Simulation summary

Calculations on zincblende ZnSe with PBE+U yield an atomic volume of 23.7 Å³/atom. In the lab, it shows a volume of 22.55 Å³/atom (diffraction).

With DFT-PBE, we obtain for SnSi5Ge6 in No. 5 (+1% isotropic strain within the (010) plane) a theoretical direct band gap of 0.517 eV.

Calculations on Pd3Zn3Al2 in Pmm2 with DFT-PBE yield a lattice parameter along the a axis of 4.240 Å, a b-axis lattice constant of 5.674 Å, a lattice parameter c of 4.910 Å, a mass density of 8.004 g/cc, a mean NN distance of 2.670 Å and a min. Pd–1NN distance of 2.664 Å.

Calculations on cubic perovskite RbZnF3 in No. 221 with PBE+D3(BJ) yield an atomic volume of 14.4 Å³/atom. Measurements on RbZnF3 (P63/mmc) find a volume of 14.50 Å³/atom (diffraction).

Calculations on MgSiN2 in R3m with PET-OMat-S (machine-learned potential) yield an atomic volume of 11.1 Å³/atom.

With PET-MAD-S 1.6 (machine-learned potential), we obtain for Ga3AlN4 in Cm (+3% biaxial strain in the (100) plane) an atomic volume of 11.6 Å³/atom.

With PET-OMat-S (machine-learned potential), we obtain for MoB2 in P63/mmc (+3% biaxial strain in the (11-20) plane) an energy relative to the unstrained structure of 33.26 meV/atom and an average in-plane normal stress (+ tensile, − compressive) of 17.76 GPa.

Calculations on SnBr4 in No. 14 (+1.5% shear, axes [010] and [001]) with r2SCAN+D3(BJ) yield a mean NN distance of 2.455 Å, a min. Sn–1NN distance of 2.452 Å and a maximum first-shell Sn–neighbour separation r_max of 2.458 Å.

With DFT-PBE, we obtain for GaAlO3 in No. 4 (under uniaxial strain of -0.75% in the [100] direction) a theoretical direct band gap of 3.180 eV. Measurements on GaAlO3 (alloy, R-3c) find a band gap of 6.45 eV (film, XPS energy-loss onset).

With SevenNet-l3i5 (machine-learned potential), we obtain for CsPbCl3 in No. 160 (-0.5% isotropic strain within the (0001) plane) (remark: doubtful) an atomic volume of 37.6 Å³/atom. When unstrained CsPbCl3 (Pm-3m) is measured, the volume is 35.22 Å³/atom (diffraction).

Calculations on AgBiPCl in No. 31 (under uniaxial strain of -0.75% in the [100] direction) with PBE+D3(BJ) yield a maximum first-shell Bi–neighbour separation r_max of 3.196 Å and a mean strain normal to the load axis of 0.255 %.

With GFN1-xTB (tight binding), we obtain for GeSi3 in No. 115 (+1.2% isotropic strain within the (100) plane) a softest optical mode frequency at q = 0 (negative if unstable) of 103.9 1/cm.